DFT results

Calculations on C7H3ClN2O2 (P-1) (at 3 GPa) with r²SCAN+D3(BJ)-ATM yield a mean atomic volume of 11 Å^3/atom. Experimentally, C7H3ClN2O2 (P-1) at ambient pressure has a volume of 12.91 Å³/atom (294 K, diffraction).

With DFT (PBEsol), we obtain for Pd4V3Ta (Pmm2, no. 25) a mean atomic volume of 14 Å^3/atom.